We ran vdW-DF on Ag<sub>2</sub>KCs<sub>3</sub>P<sub>2</sub> in Pm, No. 6 and found that its effective mass of electrons is 0.33 m_0.
We ran hybrid DFT (HSE06) on AlSc<sub>2</sub>YN<sub>4</sub> in R-3m, No. 166 (biaxially strained by -1.6% in the (10-10) plane) (remark: without LO-TO splitting) and found that its ω<sub>max</sub>(Γ) is 720 cm^-1.
When Zn<sub>2</sub>As<sub>3</sub>Br in C2/c, No. 15 is calculated with DFT-PBEsol, the effective mass of electrons is 0.25 m_0.
We ran DFT (LDA) on Ge<sub>3</sub>Pb<sub>5</sub> in R3m, No. 160 (remark: without LO-TO splitting) and found that its ω<sub>max</sub>(Γ) is 204 cm^-1.
We ran DFT (r2SCAN) on GaRbGeCl<sub>6</sub> in P312, No. 149 and found that its E<sub>f</sub> is -1.37 eV atom⁻¹.
When AlGaInBSb<sub>4</sub> in I-4, No. 82 is calculated with rev-vdW-DF2, the E<sub>f</sub> is 0.08 eV atom⁻¹.
When SnRhTiLi in F-43m, No. 216 is calculated with DFT-PBEsol (remark: doubtful), the hole effective mass m<sub>h</sub>* harmonically averaged over directions is 1.088 m_0.
We ran rMS-RPBEl on AlInTi<sub>2</sub>C in P4/mmm, No. 123 (at the lattice parameters of Sc<sub>2</sub>InAlC) and found that its calculated band-gap energy is 0.00 eV.
We ran hybrid DFT (HSE06) on tetragonal scheelite bismuth vanadium tetraoxide and found that its volume is 12.7 Å^3/atom. Experimentally, BiVO4 (Pbcn) has a volume of 13.51 Å³/atom (diffraction).
When InGaAsBi in P-4m2, No. 115 is calculated with LAK, the density of states N(E) averaged over approximately E<sub>F</sub> ± 0.2 eV is 0.029 states/eV per atom.
We ran DFT-PBEsol on Zn<sub>2</sub>Mg<sub>2</sub>S<sub>3</sub>Se in Pm, No. 6 (+0.8% axial strain in the [010] direction) (remark: without LO-TO splitting) and found that its ω<sub>max</sub>(Γ) is 353 cm^-1.
When MgYPt4 in F-43m is calculated with DFT (r2SCAN) (remark: without LO-TO splitting), the ω<sub>max</sub>(Γ) is 248 cm^-1.
When titanium monosulphide (TiS) in P6<sub>3</sub>/mmc, No. 194 (under +1.5% shear between [11-20] and [1-100]) is calculated with DFT (LDA) (remark: without LO-TO splitting), the ω<sub>max</sub>(Γ) is 371 cm^-1.
We ran DFT (LDA) on TlKRb<sub>2</sub>Cl<sub>4</sub> in P2/m, No. 10 (at the lattice parameters of Rb<sub>2</sub>KTlBr<sub>4</sub>) and found that its lowest zone-centre optic mode frequency (negative when imaginary) is 25.89 cm^-1, its average high-frequency dielectric constant is 2.765 and its direction-averaged n(0) is 1.663.
When AlZnLa in Imm2, No. 44 is calculated with vdW-DF3-opt1, the density of states N(E) averaged over approximately E<sub>F</sub> ± 0.4 eV is 0.624 states/eV per atom.
When AlNb<sub>5</sub> in Cmmm, No. 65 is calculated with r²SCAN-L, the density of states N(E) averaged over approximately E<sub>F</sub> ± 0.2 eV is 0.911 states/eV per atom.
We ran DFT-PBEsol on Zn2GeSiAs4 in I-4 and found that its hole effective mass m<sub>h</sub>* harmonically averaged over directions is 0.112 m_0, its VRH shear modulus G is 42.20 GPa, its isotropic Young's modulus in the Voigt–Reuss–Hill (VRH) scheme is 105.8 GPa, its c<sub>11</sub> is 110.7 GPa and its c<sub>12</sub> is 51.63 GPa.
When CaBaN<sub>4</sub> in C2, No. 5 (biaxially strained by -2% in the (001) plane) is calculated with hybrid DFT (HSE06), the volume is 15.3 Å^3/atom.
We ran r²SCAN+rVV10 on ZnN<sub>6</sub> in P2<sub>1</sub>/c, No. 14 (biaxially strained by +1% in the (100) plane) and found that its calculated band-gap energy is 3.85 eV.
When ZrSc<sub>4</sub>N<sub>4</sub> in I4/m, No. 87 is calculated with WC, the density of states N(E) averaged over approximately E<sub>F</sub> ± 0.2 eV is 0.321 states/eV per atom.
When FeGe2 in P42/mnm is calculated with DFT (LDA) (remark: doubtful: it includes the strain energy of another functional's geometry), the E<sub>f</sub> is -0.05 eV atom⁻¹.
When Ge<sub>4</sub>SSe<sub>2</sub>Te in R3m, No. 160 is calculated with PET-MAD-S 1.6 (machine-learned potential), the lowest zone-centre optic mode frequency (negative when imaginary) is 43.98 cm^-1.
When TiPtHg in P4/nmm is calculated with DFT (r2SCAN), the density of states N(E) averaged over approximately E<sub>F</sub> ± 0.2 eV is 0.776 states/eV per atom.
We ran hybrid DFT (HSE06) on Zr<sub>2</sub>N in I4<sub>1</sub>/amd, No. 141 and found that its volume is 16.2 Å^3/atom.
When PdNiV<sub>4</sub> in Cmmm, No. 65 (biaxially strained by -3% in the (001) plane) is calculated with DFT (LDA), the density of states N(E) averaged over approximately E<sub>F</sub> ± 0.2 eV is 1.031 states/eV per atom.
When Pt<sub>4</sub>Nb<sub>3</sub> in I4/mmm, No. 139 is calculated with DFT (r2SCAN) (remark: without LO-TO splitting), the ω<sub>max</sub>(Γ) is 244 cm^-1.
When K<sub>2</sub>CsAs in Fm-3m, No. 225 is calculated with PET-OMAD-S (machine-learned potential), the volume is 34.4 Å^3/atom.
We ran DFT (r2SCAN) on SnCu<sub>2</sub>BeTe<sub>4</sub> in I-42m, No. 121 and found that its volume is 27.0 Å^3/atom.
We ran DFT (r2SCAN) on titanium orthosilicate (TiSiO<sub>4</sub>) in F-43m, No. 216 (biaxially strained by +1.5% in the (001) plane) and found that its total energy per atom referenced to zero strain is 2.450 meV per atom and its average in-plane stress (tensile positive) is 1.345 GPa.
We ran DFT-PBEsol on PdY in Cmcm, No. 63 (+1.2% axial strain in the [010] direction) and found that its volume is 21.7 Å^3/atom.
When InLuSe<sub>2</sub> in Amm2, No. 38 is calculated with DFT (r2SCAN), the compression modulus is 53 GPa.
When Ga<sub>3</sub>In<sub>3</sub>As<sub>2</sub>Sb<sub>4</sub> in P3m1, No. 156 (at the lattice parameters of In<sub>3</sub>Al<sub>3</sub>As<sub>2</sub>Sb<sub>4</sub>) is calculated with DFT (r2SCAN), the lowest zone-centre optic mode frequency (negative when imaginary) is 26.43 cm^-1.